Simulation summary

Within DFT-PBEsol, MnFeNi [#156] is found to have a basal-plane ρλ of 4.253 10⁻¹⁶ Ω m² and a product of resistivity and electron mean free path along the c direction of 15.01 10⁻¹⁶ Ω m². ordered W₀.₂₅Mo₀.₇₅Se₀.₅Te₁.₅ [#8] (under uniaxial strain of -0.5% in the [010] direction) was studied in rev-vdW-DF2, where its atomic volume equals 24 A^3/atom. Pb₂NbSnO₆ [#99] was studied in MACE-MPA-0 (machine-learned potential) (remark: doubtful: it relaxed to a cell whose proportions differ from the given one's by over 8%), where its lowest q = 0 optical phonon frequency ν_opt (minus sign if imaginary) equals -104.1 cm⁻¹. LiNiP₂ [#14] was studied in DFT-PBE, where its maximum local spin moment equals 0.000 μB. Ge₂Bi₂Te₅ [#8] was studied in DFT-HSE06, where its calculated VBM–CBM gap equals 0.4 eV. Within DFT-HSE06, ordered Hf₀.₅Zr₀.₅O₂ [#115] (under an applied pressure of 20 GPa) is found to have a calculated minimum direct band gap of 6.138 eV. 4H-carbon was studied in B3LYP, where its calculated VBM–CBM gap equals 6.4 eV. Experimentally, C (diamond, Fd-3m) has a band gap of 5.48 eV (298 K). bcc thallium was studied in DFT-PBE, where its a-axis length equals 3.972 Å, its ρ equals 10.83 g/cc and its ⟨dNN⟩ equals 3.440 Å. Experimentally, it has a = 3.88 Å (β, bcc) and a density of 11.75 g/cm³ (β, bcc, high-temperature phase, actual measurement temperature unclear). Within r²SCAN+D3(BJ), ordered CuIn₀.₅Al₀.₅O₂ [#164] is found to have a lowest q = 0 optical phonon frequency ν_opt (minus sign if imaginary) of 50.97 cm⁻¹. Within DFT-PBEsol, AgCuSn₂ [#156] (same cell size and shape as AgCuAl₂) is found to have a product of resistivity and electron mean free path along the c direction of 6.507 10⁻¹⁶ Ω m². TaMo₂Cu₂Al₆ [#8] ((001) in-plane biaxial strain of +1.6%) was studied in DFT-PBE, where its D(E) averaged from about 0.4 eV below to about 0.4 eV above EF equals 0.459 states/eV per atom, its strain energy per atom equals 4.409 meV/atom and its mean in-plane stress (negative in compression) equals 2.860 GPa. ilmenite-type cadmium metastannate (under uniaxial strain of +2.4% in the [0001] direction, other dimensions fixed) was studied in DFT (LDA), where its calculated minimum direct band gap equals 0.978 eV. In the lab, unstrained CdSnO3 (ilmenite, R-3) shows a band gap of 3.07 eV. CaZn₃O₄ [#6] was studied in MACE-MPA-0 (machine-learned potential) (remark: without LO-TO splitting), where its highest optical phonon frequency at Γ equals 516 cm⁻¹. Within DFT-PBE, matlockite (PbFCl) [P4/nmm] is found to have an ε(0) of 66. ScGa₂AlO₆ [#146] was studied in DFT-PBEsol (remark: doubtful: it includes the strain energy of another functional's geometry), where its formation energy from the elements equals -2.6 eV atom⁻¹. Within DFT-r2SCAN, NiTi [P21/m] (-4.5% biaxial strain in the (010) plane, other dimensions held) is found to have a lowest q = 0 optical phonon frequency ν_opt (minus sign if imaginary) of 167.4 cm⁻¹. zinc-blende InAs [F-43m] (+0.75% uniaxial strain along [111]) was studied in PET-OMat-S+D3(BJ) (machine-learned potential), where its atomic volume equals 29 A^3/atom. As measured, unstrained InAs (F-43m) has a volume of 27.79 Å³/atom (diffraction). Ge3N4 [I-43d] was studied in MACE-MPA-0 (machine-learned potential), where its shear modulus (VRH average) equals 90.07 GPa, its Hill-averaged Young's modulus equals 231.7 GPa, its elastic stiffness constant C11 equals 253.1 GPa, its elastic stiffness constant C12 equals 144.0 GPa, its elastic stiffness constant C44 equals 126.0 GPa and its Poisson's ratio (Voigt–Reuss–Hill average) equals 0.286. Experimentally, Ge3N4 (Fd-3m) has a shear modulus of 188 GPa (laser ultrasonics). Within revTPSS, KLaSn2O6 [P4/mmm] (remark: doubtful) is found to have a harmonic average of the effective mass of holes over crystal directions of 1.956 m_e. FePtNi₂ [#166] (under uniaxial strain of -0.5% in the [0001] direction) was studied in DFT-PBEsol, where its D(E) averaged from about 0.2 eV below to about 0.2 eV above EF equals 1.052 states/eV per atom, its average electron speed at the Fermi level equals 3.225 10⁵ m/s, its degree of spin polarisation around EF equals -63.33 %, its maximum local spin moment equals 2.665 μB, its strain energy per atom equals 0.319 meV/atom and its uniaxial stress (tension positive) equals -1.563 GPa. Within DFT (LDA), CaZnSi₂O₆ clinopyroxene is found to have a calculated VBM–CBM gap of 4.2 eV. A sheet of WCrO6 (on the lattice of WMoO6) was studied in DFT-PBE (remark: doubtful), where its calculated VBM–CBM gap equals 0.7 eV. Within DFT-PBE, Zr₃MnNi₂Ge₆ [#71] is found to have a formation energy from the elements of -0.6 eV atom⁻¹. Within GFN1-xTB (tight binding), Ga₄NP₂As [#160] is found to have an atomic volume of 21 A^3/atom.